MACE-MPA-0 (machine-learned potential) gives Ba$_2$Cd$_4$Si$_3$GeO$_{14}$ [Pm, no. 6] (remark: without LO-TO splitting) a maximum zone-center phonon frequency (no LO-TO splitting) of 927 cm⁻¹.
DFT-PBEsol gives Mg3CuO4 [Cmmm] (remark: without LO-TO splitting) a maximum zone-center phonon frequency (no LO-TO splitting) of 549 cm⁻¹.
SevenNet-l3i5 (machine-learned potential) predicts that WMoCo2 [P4/mmm] (remark: without LO-TO splitting) has a maximum zone-center phonon frequency (no LO-TO splitting) of 246 cm⁻¹.
MACE-MPA-0 (machine-learned potential) predicts that perovskite MgGeO$_3$ [Pnma, no. 62] (remark: without LO-TO splitting) has a maximum zone-center phonon frequency (no LO-TO splitting) of 708 cm⁻¹. Measurements on MgGeO3 (R-3) find a highest zone-centre phonon of 719 cm⁻¹ (powder, 293 K, Raman spectroscopy).
DFT-PBEsol gives CoPtF$_6$ [P$\bar{3}$1c, no. 163] (remark: without LO-TO splitting) a maximum zone-center phonon frequency (no LO-TO splitting) of 563 cm⁻¹.
HSE06+D3(BJ) gives BiAt$_3$ [R$\bar{3}$, no. 148] (remark: without LO-TO splitting) a maximum zone-center phonon frequency (no LO-TO splitting) of 126 cm⁻¹.
SevenNet-0 (machine-learned potential) predicts that Zr$_3$CrAl$_2$C$_2$ [P3m1, no. 156] (remark: without LO-TO splitting) has a maximum zone-center phonon frequency (no LO-TO splitting) of 544 cm⁻¹.
DFT-PBEsol predicts that wurtzite ZnS [P6$_3$mc, no. 186] (hexagonal wurtzite as starting point) (remark: without LO-TO splitting) has a maximum zone-center phonon frequency (no LO-TO splitting) of 337 cm⁻¹. In experiments on ZnS (F-43m), the highest zone-centre phonon is 278 cm⁻¹ (at 16 K, by Raman scattering).
DFT-PBEsol predicts that TaPd5Si [P4/mmm] (remark: without LO-TO splitting) has a maximum zone-center phonon frequency (no LO-TO splitting) of 357 cm⁻¹.
DFT-PBEsol gives Ta2HfSiC4 [P3m1] (remark: without LO-TO splitting) a maximum zone-center phonon frequency (no LO-TO splitting) of 725 cm⁻¹.
PET-OMat-S (machine-learned potential) gives Fe$_7$Al [Fm$\bar{3}$m, no. 225] (remark: without LO-TO splitting) a maximum zone-center phonon frequency (no LO-TO splitting) of 367 cm⁻¹.
r2SCAN+D3(BJ) gives C22H19NOSe [P1] (at 3 GPa) (remark: without LO-TO splitting) a maximum zone-center phonon frequency (no LO-TO splitting) of 3237 cm⁻¹.
DFT-PBEsol predicts that BaMgAu [P4/nmm] (remark: without LO-TO splitting) has a maximum zone-center phonon frequency (no LO-TO splitting) of 250 cm⁻¹.
SevenNet-0 (machine-learned potential) predicts that LiOsCl$_6$ [R$\bar{3}$, no. 148] (remark: without LO-TO splitting) has a maximum zone-center phonon frequency (no LO-TO splitting) of 355 cm⁻¹.
PET-OMat-S (machine-learned potential) predicts that GaAl$_2$Bi$_3$ [P3m1, no. 156] (remark: without LO-TO splitting) has a maximum zone-center phonon frequency (no LO-TO splitting) of 280 cm⁻¹.
r2SCAN+D3(BJ) gives C$_6$H$_5$N$_3$OS [P2$_1$, no. 4] (at a pressure of 4 GPa) (remark: without LO-TO splitting) a maximum zone-center phonon frequency (no LO-TO splitting) of 3224 cm⁻¹.
PET-MAD-S 1.6 (machine-learned potential) predicts that Al$_3$MoC$_4$ [R$\bar{3}$m, no. 166] (remark: without LO-TO splitting) has a maximum zone-center phonon frequency (no LO-TO splitting) of 783 cm⁻¹.
DFT-PBEsol gives Pd8InSn2 [C2/m] (remark: without LO-TO splitting) a maximum zone-center phonon frequency (no LO-TO splitting) of 213 cm⁻¹.
MACE-MPA-0 (machine-learned potential) predicts that NbRuIr$_2$ [P4/mmm, no. 123] (remark: without LO-TO splitting) has a maximum zone-center phonon frequency (no LO-TO splitting) of 178 cm⁻¹.
PET-OMat-S (machine-learned potential) predicts that RhCu$_{11}$ [C2/m, no. 12] (remark: without LO-TO splitting) has a maximum zone-center phonon frequency (no LO-TO splitting) of 253 cm⁻¹.
PET-OMat-S (machine-learned potential) predicts that Pd$_5$Mg [C2/m, no. 12] (remark: without LO-TO splitting) has a maximum zone-center phonon frequency (no LO-TO splitting) of 251 cm⁻¹.
MACE-MPA-0 (machine-learned potential) gives BaSr$_2$Co$_3$O$_6$ [C2, no. 5] (remark: without LO-TO splitting) a maximum zone-center phonon frequency (no LO-TO splitting) of 532 cm⁻¹.
DFT-HSE06 predicts that VNb [Pmm2, no. 25] (remark: doubtful: it relaxed to a cell whose proportions differ from the given one's by over 8%; without LO-TO splitting) has a maximum zone-center phonon frequency (no LO-TO splitting) of 290 cm⁻¹.
DFT-PBEsol gives Cd$_3$PtAu$_2$ [P4/mmm, no. 123] (remark: without LO-TO splitting) a maximum zone-center phonon frequency (no LO-TO splitting) of 160 cm⁻¹.